First-principles data

Crystal	Symmetry	Case	Functional	Remark	Highest optical phonon frequency at Γ [cm-1]	measured
PtS	P42/mmc	-	GFN1-xTB (tight binding)	doubtful: it relaxed to a cell whose proportions differ from the given one's by over 8%; without LO-TO splitting	368	-
AgInCl4	C2/m, monoclinic	under biaxial strain of -1.5% in the (100) plane	PET-OMAD-S+D3(BJ) (machine-learned potential)	without LO-TO splitting	298	-
WMo2	P-3m1	-	PET-MAD-S 1.6 (machine-learned potential)	without LO-TO splitting	198	-
Ru2CoCuAl2	P4/mmm	-	SevenNet-0 (machine-learned potential)	without LO-TO splitting	358	-
SbGaN2	P-4m2, tetragonal	-	SevenNet-l3i5 (machine-learned potential)	without LO-TO splitting	559	-
In6PAs5	Cm, monoclinic	-	GFN1-xTB (tight binding)	without LO-TO splitting	326	-
CdZnTe2	P3m1, trigonal	-3% uniaxial deformation along [11-20], cell otherwise fixed	bond-order (force field)	without LO-TO splitting	234	-
In2PN	P-4m2, tetragonal	-	LDA	without LO-TO splitting	443	-
MnFePt6	Fm-3m, cubic	-	PET-OMat-S (machine-learned potential)	without LO-TO splitting	205	-
Ta2WCN2	Pm, monoclinic	-	MACE-MPA-0 (machine-learned potential)	doubtful: it relaxed to a cell whose proportions differ from the given one's by over 8%; without LO-TO splitting	517	-
NbP (niobium phosphide)	P-6m2, hexagonal	-	GGA-PBEsol	without LO-TO splitting	370	NbP (I41md): highest zone-centre phonon 391 cm⁻¹ (single crystal, Raman at room temperature)
alpha-NaFeO2-type potassium bismuth sulfide	-	-	GGA-PBE	without LO-TO splitting	244	-
TaNbP2	Imm2, orthorhombic	+1% uniaxial deformation along [100]	MACE-MPA-0 (machine-learned potential)	without LO-TO splitting	307	-
GeSi7	P-4m2, tetragonal	-	LDA	without LO-TO splitting	511	-
HfSnO4	Cmmm, orthorhombic	under biaxial strain of +1% in the (001) plane	LDA	without LO-TO splitting	758	-
CrTi6C4Ge	P-6m2, hexagonal	-	PET-OMat-S (machine-learned potential)	without LO-TO splitting	666	-
CuAu-type GaInP2	-	at 1.5 GPa	GFN1-xTB (tight binding)	without LO-TO splitting	345	GaInP2 (alloy, F-43m) at ambient pressure: highest zone-centre phonon 372 cm⁻¹ (infrared transmission)
CdSe (cadmium selenide)	-	nanosheet	GGA-PBE	without LO-TO splitting	202	-
Rb4PtPdC4	P-3m1, trigonal	under biaxial strain of -3% in the (0001) plane	PET-MAD-S 1.6 (machine-learned potential)	without LO-TO splitting	1808	-
IrWO5	Amm2, orthorhombic	-	MACE-MPA-0 (machine-learned potential)	without LO-TO splitting	805	-
Al4AsP3	P-43m, cubic	-	PBE+D3(BJ)	without LO-TO splitting	433	-
L12 LuGa3	-	+4.5% uniaxial deformation along [111], cell otherwise fixed	PET-OMat-S (machine-learned potential)	without LO-TO splitting	162	-
TaAs2 (tantalum diarsenide)	I4/mmm, tetragonal	-	GGA-PBEsol	without LO-TO splitting	219	TaAs2 (C2/m): highest zone-centre phonon 286 cm⁻¹ (by Raman scattering, on a single crystal)
CuZr	Pm-3m, cubic	under biaxial strain of +1.5% in the (111) plane	LDA	without LO-TO splitting	173	-